First-principles data

intermetallic Y5Sn3 (P6_3/mcm) / BLYP / cell volume per atom 29.8 Å³/atom; vs observed: volume = 28.03 Å³/atom (diffraction)
cesium cadmium tin selenide Cs2CdSn3Se8 (P2_12_12_1) / HSE06+D3 / a-axis length 7.865 Å / length of lattice vector b 12.387 Å / c-axis length 18.320 Å; vs observed: a = 7.934, b = 12.734, c = 18.539 Å (293 K, diffraction, on the paper's own axes)
rock-salt BaS (Fm-3m) / r2SCAN / elastic constant C11 98.2 GPa / elastic constant C33 98.2 GPa
CuAu-type NbIr / r2SCAN+rVV10 / E_coh 7.77 eV per atom
spinel CdCr2S4 (Fd-3m) / r2SCAN / a-axis length 10.284 Å; vs observed: a = 10.243 Å (spinel)
beta-K2SO4-type Ba2SiO4 / LAK / a-axis length 7.571 Å / length of lattice vector b 5.860 Å / c-axis length 10.341 Å; vs observed: a = 7.513, b = 5.772, c = 10.225 Å (diffraction, on the paper's own axes)
iridium selenide IrSe2 (Pnma), r²SCAN-relaxed geometry / HSE06 with spin-orbit coupling / calculated band gap E_g 0.66 eV; vs observed: optical gap = 1.0 eV (300 K, direct, approximate)
B1 CaSe, using the r2SCAN-rVV10 relaxed structure / r2SCAN+rVV10 with independent particles and HSE06's gap, at 589 nm / real part of the refractive index 2.34 / birefringence δ 0.000; vs observed: refractive index = 2.274 (B1, at 589 nm)
L12 ZrRh3 / LAK / elastic constant C33 291 GPa / elastic constant C44 131 GPa / elastic constant C66 131 GPa
nine-layer rhombohedral BaRuO3 / AM05 (remark: the same as without the splitting, since it is a metal in AM05) / highest Γ phonon frequency (with NAC) 657 cm-1
KIn(TeO3)2 (Pnma) / revTPSS / cell volume per atom 16.2 Å³/atom; vs observed: volume = 16.01 Å³/atom (298 K, diffraction)
CsCl-type CsAu (Pm-3m) / r2SCAN+D4 / cell volume per atom 38.2 Å³/atom; vs observed: volume = 38.60 Å³/atom (293 K, diffraction)
L21 Pd2ZrIn / MACE-MPA-0 (a learned potential that was trained on PBE), at its own relaxed structure and not DFT's / cell volume per atom 18.3 Å³/atom
wurtzite CdSe (P63mc) / r2SCAN+rVV10 / isotropic shear modulus 14.0 GPa / orientation-averaged Young's modulus 38.8 GPa / isotropic Poisson ratio ν 0.380 / elastic constant C11 73.5 GPa / elastic constant C12 47.0 GPa / elastic constant C13 40.2 GPa; vs observed: shear modulus = 15.29 GPa (polycrystal, 295 K, from pulse-echo speeds of sound), Young's modulus = 42 GPa, Poisson's ratio = 0.37, C11 = 74.1 GPa (hexagonal, single crystal, 298 K), C12 = 45.2 GPa, C13 = 38.9 GPa
xenotime HoPO4 / HSE06+D3 (remark: 4f levels left out) / calculated band gap E_g 8.16 eV
AuBe5-type ZrNi5 / r2SCAN / magnetic moment 0.26 μB per atom
cubic VO / r2SCAN / calculated band gap E_g 1.57 eV
silver indium telluride AgInTe2 (I-42d), using the r2SCAN-rVV10 relaxed structure / HSE06 / calculated band gap E_g 0.97 eV; vs observed: band gap = 0.96 eV
Bi2Ge3O9 (P63/m) / HSE06+D3 / compression modulus 53 GPa
GdRu2 (P63/mmc) / AM05 / a-axis length 5.198 Å / c-axis length 8.856 Å; vs observed: a = 5.271, c = 8.904 Å (MgZn2 type)
K2EuGeSe5 (P21/c) / r2SCAN+D4 / ΔH_f -1.20 eV per atom
hexagonal Ce3Al / rVV10 / ΔH_f -0.16 eV per atom; vs observed: formation enthalpy = -22 kcal/mol, or -0.239 eV/atom (298 K)
Tl2TeI6 (P21/c) / HSE06 / calculated minimum direct energy gap 2.48 eV; vs observed: optical gap = 1.47 eV (optical)
RbTiO(PO4) (Pna21) / HSE06+D3 / compression modulus 95 GPa